First-principles data

crystal & symmetry & system & expt. & theory & result \\
\hline
ordered SnS$_{1.5}$Se$_{0.5}$ & P3m1 & - & - & rev-vdW-DF2 & volume per atom 23.8 Å³ per atom \\
WSeTe & P-6m2 & -1% biaxial strain in the (0001) plane & - & rev-vdW-DF2 & strain perpendicular to the (0001) plane 0.470 % \\
BiLiCs$_{2}$Br$_{6}$ & Fm$\bar{3}$m & - & - & DFT (PBEsol) & lattice parameter along the a axis 11.05 Å; D$_{calc}$ 4.725 g/cm³; nearest-neighbor distance averaged over all atoms 2.951 Å \\
ordered Ba$_{0.75}$Sr$_{0.25}$Te & Pm$\bar{3}$m & - & - & DFT (r2SCAN) & electron effective mass 0.38 mₑ \\
CdSrPF & P4/nmm & - & - & PET-MAD-S 1.6 (machine-learned potential) & volume per atom 20.2 Å³ per atom \\
Co$_{3}$Fe$_{3}$Si$_{2}$ & R3m & -4.5% biaxial strain in the (0001) plane & unstrained Fe1.5Co1.5Si (alloy, Fm-3m): saturation moment per atom 1.405 μB (1.8 K, SQUID magnetometry) & DFT (r2SCAN) & net magnetization 1.37 μB per atom \\
Ni$_{2}$Pt$_{2}$SiGe$_{3}$ & Pm & +1.5% biaxial strain in the (001) plane & - & DFT (PBEsol) & calculated E$_{g}$ 0.00 eV \\
CuSrBaO$_{3}$ & Imm2 & - & - & DFT (PBE) & volume per atom 16.4 Å³ per atom \\
ordered Ge$_{0.5}$Sn$_{0.5}$Cl$_{2}$ & - & freestanding sheet & - & DFT (PBE) & nearest-neighbor distance averaged over all atoms 2.739 Å; vertical distance between the top and bottom atoms 3.038 Å; lattice parameter along the a axis 4.075 Å; cell parameter along the b axis 7.124 Å; average Ge-site bond length (6 nearest neighbors) 2.720 Å \\
NbTaPdS$_{6}$ & - & freestanding sheet, +2% biaxial strain in its plane & - & PW91 & density of states within about 0.2 eV of the Fermi energy 0.121 states/eV per atom; E(ε) − E(0) 8.781 meV/atom; average in-plane stress (tensile positive) 2.035 N/m \\
AlMo & Cmmm & - & - & DFT (PBE) & volume per atom 15.3 Å³ per atom \\
Fe6Co5Ni & Cmmm & +1% biaxial strain in the (001) plane, other dimensions held & - & DFT (r2SCAN) & density of states within about 0.4 eV of the Fermi energy 0.622 states/eV per atom; spin polarization ratio near the Fermi energy -56.16 %; maximum local spin moment 3.126 Bohr magnetons; E(ε) − E(0) 2.762 meV/atom; average in-plane stress (tensile positive) 3.950 GPa \\